Computed values

r2SCAN+D3(BJ) run on BeZn2STeSe (C2) (remark: doubtful: it includes the strain energy of another functional's geometry) finished: energy of mixing from BeZn2SSe2 and BeZn2STe2 in the Imm2 structure = 9.223 meV/atom
r²SCAN run on Sr2Al2Si2PN5 (No. 1) finished: electron effective mass = 0.91 m_e
r²SCAN run on Li5PS (No. 123), +1.6% uniaxial deformation along [001] finished: lattice constant a = 4.050 Å, lattice constant c = 6.083 Å, density = 1.627 g/cm³, mean distance to the nearest neighbour = 2.503 Å, shortest distance from P to its first shell of neighbours = 2.608 Å, longest distance from P to its first shell of neighbours = 2.864 Å
HSE run on RbK2LaCl6 (No. 146), +4.5% uniaxial deformation along [0001] finished: calculated band gap = 6.64 eV
LDA run on CdZn3S2Se2 (No. 160) finished: electron effective mass = 0.10 m_e
PET-OMAD-S+D3(BJ) (machine-learned potential) run on silver(I) cyanide (No. 183) (remark: doubtful: it relaxed to a cell whose proportions differ from the given one's by over 8%) finished: lowest optical phonon at the zone centre (negative if imaginary) = 131.4 cm⁻¹
HSE run on Sr2MnSnO6 (No. 87), +1.2% equibiaxial strain in (001) (remark: without LO-TO splitting) finished: highest zone-center phonon = 791 cm-1
HSE run on BaAuO4 (No. 2), constrained to the BaCuO4 lattice finished: mean distance to the nearest neighbour = 1.818 Å, mean distance from the Au site to its 4 nearest neighbours = 1.977 Å
LDA run on Mg3BN3 (P4/mmm), -1% biaxial strain in the (001) plane finished: volume = 10.1 Å³/atom [measured: unstrained Mg3BN3 (P63/mmc): volume 12.46 Å³/atom (diffraction)]
r²SCAN run on Cd3HgS2Se2 (No. 160), +1% equibiaxial strain in (10-10) finished: energy relative to the unstrained cell = 1.242 meV/atom, mean in-plane stress, positive in tension = 0.729 GPa
HSE run on Rb2Ca2AsSb (No. 99) finished: volume = 38.3 Å³/atom
HSE03 run on Ti2NbCN2 (No. 44) finished: calculated band gap = 0.00 eV
r²SCAN run on Ba3MgN2O (No. 123) finished: hole mass (harmonic mean over directions) = 0.710 m_e
r²SCAN run on MgCdSi2P4 (No. 82) finished: lattice constant a = 5.701 Å, lattice constant c = 10.36 Å, density = 3.125 g/cm³, mean distance to the nearest neighbour = 2.329 Å
WC run on Sr2Ge (Fm-3m) finished: shear modulus (Hill average) = 17.65 GPa, Young's modulus (Hill average) = 44.17 GPa, elastic constant C11 = 65.50 GPa, elastic constant C12 = 11.63 GPa, elastic constant C44 = 13.21 GPa
r²SCAN run on Cs2LiGaCl6 (No. 164) finished: hole mass (harmonic mean over directions) = 2.137 m_e
HSE run on VRuPtPd (No. 47) (remark: without LO-TO splitting) finished: highest zone-center phonon = 240 cm-1
DD-RSH-CAM+SOC run on indium sesquioxide (No. 12), constrained to the Sc2O3 lattice finished: calculated smallest direct gap = 4.069 eV [measured: unstrained In2O3 (cubic, Ia-3): band gap 2.8 eV]
r²SCAN run on Pb3GeSi10 (R3m) finished: density of states within about 0.4 eV of the Fermi level = 0.117 states/eV per atom
HSE run on In3AlP3As (Cm) finished: formation energy = -0.43 eV/atom
r²SCAN run on Cd2Zn5O7 (R3m), on the lattice of Mg2Zn5O7 finished: calculated smallest direct gap = 0.187 eV
r2SCAN-L run on ZrMo2SiC4 (No. 156), -1% equibiaxial strain in (10-10) finished: density of states within about 0.2 eV of the Fermi level = 0.341 states/eV per atom
r²SCAN run on CdBe7S5Se3 (No. 156), +1.5% equibiaxial strain in (0001) finished: volume = 17.1 Å³/atom
r²SCAN run on TiGaSi (Cmcm), at 3 GPa finished: volume = 14.6 Å³/atom
PET-OMat-S (machine-learned potential) run on IrNiGe2 (No. 26) finished: volume = 14.8 Å³/atom
r²SCAN run on aluminium monoselenide (No. 71) finished: volume = 20.1 Å³/atom
GGA-PBEsol run on LaNi3Rh2 (No. 65) finished: formation energy = -0.32 eV/atom
GGA-PBEsol run on SC16 GaAs (Pa-3), +2.25% biaxial strain in the (111) plane (remark: doubtful: differences from other cells or methods may come from unequal k-meshes, smearings or other settings; without LO-TO splitting) finished: highest zone-center phonon = 241 cm-1 [measured: unstrained GaAs (F-43m): highest zone-centre phonon 268.2 cm⁻¹ (far-infrared ellipsometry)]
GGA-PBEsol run on Ca4PCl5 (No. 12), -2% uniaxial deformation along [100] finished: energy relative to the unstrained cell = 2.338 meV/atom, uniaxial stress, positive in tension = -1.427 GPa
PET-OMat-S (machine-learned potential) run on BaPdAgGa (No. 160) finished: bulk modulus = 47 GPa
r²SCAN run on Y3C (No. 166) finished: resistivity from phonons at 300 K (in the basal plane) = 164.7 μΩ cm, resistivity from phonons at 300 K (along c) = 128.4 μΩ cm, electron-phonon coupling constant λ = 1.016, electrons' mean free path at 300 K = 2.422 nm
PBEsol+D3(BJ) run on BaCa2S3 (No. 71) finished: calculated band gap = 2.09 eV